Calculated properties

crystal	symmetry	system	method	remark	volume [Å³ per atom]	experiment
Mg5PdIn	P4/mmm	-	r2SCAN	-	21.0	-
C6H16B2Cl4N2	P-1	biaxially strained by +3% in the (001) plane	HSE06+D3	-	10.4	-
ordered PbSr0.5Ca0.5Se2	P2/m	-	r2SCAN	-	29.3	-
C6H6N4O2	P-1	biaxially strained by +1% in the (100) plane	r²SCAN+D3(BJ)	-	9.1	unstrained C6H6N4O2 (P-1): volume = 9.31 Å³/atom (153 K, diffraction)
ZnAl2GeN4	Pm	-	MACE-MPA-0+D3(BJ) (machine-learned potential)	-	11.2	-
SnPb2STe2	C2/m	C2/m configuration	PBEsol	doubtful: it relaxed to a cell whose proportions differ from the given one's by over 8%	30.0	-
Sr2SnH8	C2/m	-	HSE06	-	14.7	-
C4Br6	C2/m	-	rVV10	-	29.4	-
Li2CdSTe	P3m1	-	r2SCAN	-	22.5	-
CuGaOSe	P3m1	at 2.5 GPa	r2SCAN	-	16.5	-
NbSnPtS6	P3m1	-	r²SCAN+rVV10	-	20.5	-
Li2C2N2TeSe	P3m1	-	MACE-MPA-0 (machine-learned potential)	-	25.7	-
Ti5Co4Ag	P4/mmm	+0.5% uniaxial strain along [110]	PBEsol	-	13.4	-
ordered AuGaS1.5Te0.5	C2	-	MACE-MPA-0 (machine-learned potential)	-	24.5	-
Pb2HgSeTe2	I4/mmm	-	r2SCAN	-	32.2	-
TiMoSi6C8	R3m	under 20 GPa pressure	PBEsol	-	10.1	-